DFT results

* ordered In$_{0.4}$Ga$_{0.6}$P$_{0.2}$As$_{0.8}$ in R3m: r2SCANh calculated band gap 0.90 eV
* Ge$_{2}$SbAlSe$_{5}$ in P3m1, +1.6% biaxial strain parallel to (0001): HSE06@PBE calculated band gap 0.76 eV
* ordered Cd$_{0.5}$Hg$_{0.5}$S$_{0.5}$Se$_{0.5}$ in Pmm2: HSE06 calculated band gap 0.85 eV
* cubic perovskite PbSnO$_{3}$: optB88-vdW calculated band gap 1.19 eV [observed: PbSnO3 (Fd-3m): band gap 2.8 eV (powder, UV-vis diffuse reflectance)]
* yttrium tantalum oxide YTaO$_{4}$ in P-4m2, at 6 gigapascals: HSEsol calculated band gap 3.85 eV [observed: YTaO4 (P2/c): optical gap 5.1 eV (at an unstated temperature, from absorption and luminescence, on a powder)]
* SnS2, sheet: HSEsol calculated band gap 2.33 eV
* MoReS$_{2}$Te$_{2}$ in P-6m2: r2SCAN+D3(BJ) calculated band gap 0.00 eV
* Ga$_{6}$PAs$_{5}$ in Cm, -0.75% biaxial strain parallel to (001): HSE06@PBE calculated band gap 1.20 eV
* β-Li$_{3}$Sb: B3LYP calculated band gap 1.69 eV [observed: band gap 1.25 eV (β)]
* HfSnSi2O8 in I-4m2: MS2 calculated band gap 3.34 eV
* LaScB2S6 in R-3, on the lattice of LuScB2S6: HSE06 calculated band gap 2.98 eV
* iron lanthanum bismuth oxide FeLa$_{2}$BiO$_{6}$ in R-3: PBEsol calculated band gap 0.00 eV
* InGa2AlO6 in R3, -0.5% biaxial strain in the (0001) plane: HSE06@PBE calculated band gap 4.08 eV
* ordered InTe$_{0.25}$Se$_{0.25}$S$_{0.5}$ in P3m1, +1.5% biaxial strain parallel to (0001): HSE03 (remark: doubtful: the step to a band edge, which was taken from another method's bands, may not hold here) calculated band gap 0.52 eV
* ordered SrZr$_{0.5}$Ti$_{0.5}$O$_{3}$ in P4/mmm, at 15 gigapascals: PBE0 calculated band gap 4.76 eV
* WMoS2Se2 in P3m1: PBE+D3(BJ) calculated band gap 0.34 eV [observed: WMoS2Se2 (alloy, P63/mmc): optical gap 1.74 eV (nanostructure, UV-Vis absorbance)]
* β-quartz SiO$_{2}$, at 2.5 gigapascals: TPSS calculated band gap 6.03 eV [observed: SiO2 (P3121) at ambient pressure: band gap 8.6 eV (XPS valence edge plus core-level electron energy loss onset)]
* AuSbF$_{4}$ in Cmmm: HSE06@PBE calculated band gap 1.71 eV
* Ta2Pt2S5Se3 in Pm: HSE06 calculated band gap 0.00 eV
* TaMoS$_{2}$Se$_{2}$ in P3m1: LDA calculated band gap 0.00 eV
* magnesium telluride MgTe in P6$_{4}$22: PBEsol calculated band gap 1.67 eV [observed: MgTe (phase not stated): band gap 3.49 eV]
* tungsten molybdenum nitride W$_{2}$MoN$_{3}$ in Imm2: r²SCAN calculated band gap 0.00 eV
* YAl$_{4}$BN$_{6}$ in P3m1: HSE06 calculated band gap 3.07 eV
* yttrium lutetium chloride YLuCl$_{6}$, nanosheet: HSE06@PBE calculated band gap 6.83 eV